| Compound | Symmetry | Case | Functional | Remark | Theoretical band gap [eV] | measured |
|---|---|---|---|---|---|---|
| NiAs-type vanadium monosulfide | P6<sub>3</sub>/mmc, No. 194 | external pressure of 10 GPa | HSEsol | - | 0.00 | - |
| fluorite-type AuIn<sub>2</sub> | - | -0.75% uniaxial deformation along [111] | DFT-LDA | - | 0.00 | unstrained AuIn2 (Fm-3m): band gap 0 eV (a metal, no gap) |
| ordered CaAl<sub>0.5</sub>Ga<sub>0.5</sub>SnH | P3m1, No. 156 | - | GGA-PBEsol | - | 0.31 | - |
| ordered MgGeSb<sub>0.5</sub>P<sub>0.5</sub>As | P1, No. 1 | keeping the Mg<sub>2</sub>Sn<sub>2</sub>SbPAs<sub>2</sub> lattice | HSE06 hybrid DFT | - | 0.78 | - |
| ordered AlTe<sub>0.5</sub>S<sub>0.5</sub> | P4/mmm, No. 123 | - | revTPSS | - | 0.00 | - |
| Ba<sub>2</sub>CoOsO<sub>6</sub> | P4/mmm, No. 123 | P4/mmm configuration, 67% heteroatomic pairs | GGA-PBEsol | - | 0.00 | - |
| ordered Al<sub>0.5</sub>Ga<sub>0.5</sub>N | P3m1, No. 156 | - | SCAN0 | - | 4.78 | - |
| bcc lead | - | uniaxially strained by +1% along [001], zero transverse strain | GGA-PBEsol | - | 0.00 | unstrained Pb (Fm-3m): band gap 0 eV (a metal, no gap) |
| Ca3PClBr2 | P4/mmm | on the lattice of Ca3AsClBr2 | optB88-vdW | - | 1.72 | - |
| BaScRhO<sub>6</sub> | P-31c, No. 163 | -3% biaxial strain parallel to (0001), zero out-of-plane strain | HSE06 hybrid DFT | - | 0.00 | - |
| PdSBr | C2/m, No. 12 | +3% biaxial strain parallel to (001), zero out-of-plane strain | GW (G₀W₀@PBE) | - | 1.35 | - |
| Ag<sub>3</sub>Sn<sub>2</sub> | C2/m, No. 12 | - | HSE06 hybrid DFT | - | 0.00 | - |
| TaRh<sub>3</sub>Co<sub>3</sub>Al | Amm2, No. 38 | +2.25% shear deformation between [001] and [010] | HSE06 hybrid DFT | - | 0.00 | - |
| Na5FCl4 | I4/mmm | - | r2SCAN meta-GGA | - | 5.04 | - |
| TiPdGe | P-62m, No. 189 | +0.8% uniaxial deformation along [0001] | r²SCAN+SOC | - | 0.00 | - |
| PtZnPb<sub>2</sub>O<sub>6</sub> | R3, No. 146 | R3 configuration, 74% heteroatomic pairs | HSE06 hybrid DFT | - | 2.64 | - |
| MgMn<sub>2</sub>Hg<sub>2</sub>Te<sub>5</sub> | Cm, No. 8 | ferromagnetic configuration | HSE06 hybrid DFT | - | 1.18 | - |
| C<sub>3</sub>H<sub>9</sub>ISn | P2<sub>1</sub>/m, No. 11 | external pressure of 4.5 GPa | HSE06+D3(BJ) | doubtful: the cell isn't fully relaxed | 4.13 | - |
| NbMo<sub>2</sub>Pt<sub>2</sub>Al<sub>4</sub> | C222, No. 21 | external pressure of 4 GPa | r2SCAN meta-GGA | - | 0.00 | - |
| Al<sub>5</sub>NPAs<sub>3</sub> | R3m, No. 160 | - | GGA-PBEsol | - | 0.00 | - |
| triiron boride | I-42m, No. 121 | -2.4% isotropic strain within the (100) plane | HSE06 hybrid DFT | - | 0.00 | - |
| Y<sub>2</sub>Co<sub>4</sub>Si<sub>3</sub>P | P4mm, No. 99 | magnetic moments reversed on every other (100) plane | HSE06 hybrid DFT | - | 0.00 | - |
| La4RuNi3 | Pmm2 | on the lattice of La4RuAu3 | r2SCAN meta-GGA | - | 0.00 | - |
| C<sub>8</sub>H<sub>7</sub>NO<sub>2</sub> | P2<sub>1</sub>, No. 4 | - | HSE06+D3(BJ) | - | 3.40 | - |
| Ba<sub>3</sub>La<sub>4</sub>O<sub>9</sub> | R3, No. 146 | - | GW (G₀W₀@PBEsol) | - | 4.30 | - |
| NbW<sub>2</sub>S<sub>5</sub>Te | Cm, No. 8 | -1% isotropic strain within the (010) plane | vdW-DF | - | 0.00 | - |
| MgB<sub>2</sub>GeO<sub>6</sub> | R-3, No. 148 | external pressure of 2 GPa | DD-PBE0 | - | 8.02 | - |
| ZrIrCo4 | F-43m | +1% uniaxial strain along [001] | r2SCAN meta-GGA | - | 0.00 | - |
| Mo<sub>5</sub>CrN<sub>6</sub> | C2/m, No. 12 | - | HSE06 hybrid DFT | - | 0.00 | - |
| Hf4BC3 | Pm-3m | +2.4% uniaxial strain along [111] | LDA (VWN) | - | 0.00 | - |
| TiMo<sub>4</sub>Ge<sub>3</sub> | I4/mmm, No. 139 | keeping the TiRu<sub>4</sub>Ge<sub>3</sub> lattice | GGA-PBEsol | - | 0.00 | - |
| Ni<sub>3</sub>Cu | Pmmn, No. 59 | - | r2SCAN meta-GGA | - | 0.00 | - |